According to HISS+SOC, monoclinic Rb2AuCuTe2 in C2/m, No. 12 has a calculated E_g of 2.2 eV.

At the rev-vdW-DF2 level, As substituting for Te (site 1 of 4) in WMoTe4 in Pmn21 (6.25% As) shows an electronic density of states near the Fermi level (within about 0.4 eV) of 0.323 states/eV per atom.

At the r²SCAN level, a W dopant on a Hf site in tetragonal CrHfCN in P4/mmm, No. 123 (1 out of 8) shows a unit cell dimension a of 3.157 angstrom, a length of lattice vector c of 4.319 angstrom, a mean distance between the dopant and its 6 nearest neighbours of 2.142 angstrom and an atomic volume change ΔΩ/Ω_0 of -1.268 %.

At the GGA-PBEsol level, V4FeGe3 in I4/mcm shows a transverse acoustic velocity v_T in polycrystalline form of 3.729 km s⁻¹ and a Θ_D (elastic) of 524.4 K.

According to r²SCAN, a (010)-oriented film of MoPt5 (~12 Å thick, outermost Pt replaced by Ni) has an electronic density of states near the Fermi level (within about 0.2 eV) of 1.125 states/eV per atom.

At the GGA-PBEsol level, a (110) film of LaYInGa (about 8 Å thick, with Sn for the outermost In) shows a work function of 3.6 eV.

According to EAM (force field), orthorhombic TiNi2 in Fmmm, No. 69 (remark: doubtful: it relaxed to a cell whose proportions differ from the given one's by over 8%) has a mean atomic volume of 13 Å3/atom.

According to GGA-PBEsol, orthorhombic Na2AgAsS4 in Pmn21, No. 31 has a hole eff. mass (directional harmonic avg.) of 1.100 m0, a median photon energy hν for optical transitions of 5.071 eV and a ΔH_mix relative to Ag3AsS4 (Pmn21) and Na3AsS4 (Pmn21) of 4.082 meV atom⁻¹.

According to PET-OMAD-S (machine-learned potential), a neutral interstitial H atom in triclinic Zr2TiPdNi3As4 in P1, No. 1 (33-site supercell, all Δμ = 0 relative to the elemental phases) has a formation energy of 0.3 eV.

Experiment gives SmCu2In (Fm-3m) a = 6.732 Å (diffraction). According to GGA-PBEsol, Heusler SmCu2In (remark: not the ground state) has a unit cell dimension a of 6.654 angstrom, a crystallographic density D_x of 8.844 g/cm^3, an average nearest-neighbor distance of 2.881 angstrom and a smallest interatomic separation of 2.881 angstrom.

According to GGA-PBEsol, a P dopant on a Ni site in rhombohedral perovskite LaNiO3 (1 out of 8) (remark: doubtful) has a ΔE_sub of -3.7 eV.

At the SevenNet-l3i5 (machine-learned potential) level, a neutral P-on-As antisite defect in trigonal Al6P3AsSb2 in P3m1, No. 156 (48-site supercell, all Δμ = 0 relative to the elemental phases) shows a formation energy of -0.2 eV.

According to r2SCAN+rVV10, Al substituting for Tl in Li2AgTlCl6 in R3 (1 in 4) has a ΔE_sub of -3.4 eV.

According to HSE06, orthorhombic Nb2Sn3(001) in Cmce, No. 64 (film thickness 10.6 Å) (remark: doubtful: it includes the strain energy of another functional's geometry) has a surface formation energy of 1.5 J/m².

According to HSE06, orthorhombic LiCaBi(010) in Pnma, No. 62 (film thickness 11.7 Å) has a calculated smallest direct gap of 0.867 eV.

According to PET-OMat-S (machine-learned potential), tetragonal Zr2Ti2VN5(110) in I4mm, No. 107 (film thickness 8.7 Å) has a surface formation energy of 0.9 J/m².

According to HSE06, orthorhombic In4Ga4As5Sb3 in Amm2, No. 38 has a calculated largest energy gap near the Fermi level of 0.311 eV and a calculated energy separation between the highest filled and lowest empty states of 0.311 eV.

Experiment gives undoped ZnTiO3 (R-3) a band gap of 3.1 eV. At the AK13 level, an Ir dopant on a Zn site in ilmenite-type ZnTiO3 (1 out of 14) shows a calculated largest energy gap near the Fermi level of 1.673 eV and a calculated energy separation between the highest filled and lowest empty states of 0.000 eV.

According to r²SCAN, hexagonal NaO in P63/mmc, No. 194 (remark: doubtful) has a hole eff. mass (directional harmonic avg.) of 2.197 m0.

Measurements on Cu3V2O8 (phase not stated) find a band gap of 2.0 eV (n-type, approximate). According to HSEsol, F substituting for O (site 1 of 4) in Cu3V2O8 in P21/c (1 in 16) (remark: not the ground state; doubtful) has a calculated largest energy gap near the Fermi level of 1.277 eV.

At the GGA-PBEsol level, Mg substituting for Ca (site 2 of 2) in two-layer pseudowollastonite (CaSiO3) in C2/c (1 in 6) shows a ΔE_sub of 1.8 eV.

Experiment gives YbHg3 (P63/mmc) a = 6.596, c = 5.021 Å (Ni3Sn type). At the r²SCAN level, hexagonal YbHg3 in P63/mmc, No. 194 shows a unit cell dimension a of 6.602 angstrom, a length of lattice vector c of 5.015 angstrom, a crystallographic density D_x of 13.59 g/cm^3, an average nearest-neighbor distance of 3.146 angstrom and a smallest interatomic separation of 3.143 angstrom.

According to r²SCAN, hexagonal Cr4AuGaC2 in P-6m2, No. 187 has a unit cell dimension a of 2.861 angstrom and a length of lattice vector c of 12.77 angstrom.

At the r²SCAN level, As substituting for Si (6-fold site) in TaMoSi in P-62m (1 in 9) shows an electronic density of states near the Fermi level (within about 0.4 eV) of 0.300 states/eV per atom.

According to SevenNet-0 (machine-learned potential), orthorhombic YNiGa(010) in Pnma, No. 62 (film thickness 4.2 Å) has a surface formation energy of 1.0 J/m².

According to optB88-vdW, N substituting for O in RuO2 in P42/mnm (12.5% N) has an electronic density of states near the Fermi level (within about 0.4 eV) of 0.703 states/eV per atom.

According to r²SCAN, a Te dopant on a Cl site (site 4 of 4) in rhombohedral Li3CuCl4 in R3m, No. 160 (1 out of 16) has a ΔE_sub of 3.4 eV.

At the MS-B86bl level, a Ti dopant on a vanadium site in monoclinic NiV2Se6 in C2/m, No. 12 (1 out of 6) (remark: doubtful: it includes the strain energy of another functional's geometry) shows a ΔE_sub of -0.9 eV.

According to r2SCAN+rVV10, W substituting for Cr in Hf2CrSi2 in P4/mbm (1 in 6) has an electronic density of states near the Fermi level (within about 0.4 eV) of 0.426 states/eV per atom.

At the GGA-PBEsol level, orthorhombic CaZnS2 in Pmmn, No. 59 shows a crystallographic density D_x of 3.696 g/cm^3, an average nearest-neighbor distance of 2.553 angstrom, a unit cell dimension a of 3.726 angstrom, a unit-cell parameter b of 5.478 angstrom, a length of lattice vector c of 7.466 angstrom and an average distance between S and its 6 nearest neighbours of 2.675 angstrom.

At the HSE06 level, orthorhombic CsRb2TaS2Se2 in Fmm2, No. 42 (remark: doubtful: it includes the strain energy of another functional's geometry) shows a ΔH_mix relative to Rb3TaS2Se2 (Fmm2) and Cs3TaS2Se2 (Fmm2) of -6.024 meV atom⁻¹.

According to GGA-PBEsol, tetragonal AgCu2TiS4 in I-42m, No. 121 has an electronic density of states near the Fermi level (within about 0.4 eV) of 0.628 states/eV per atom.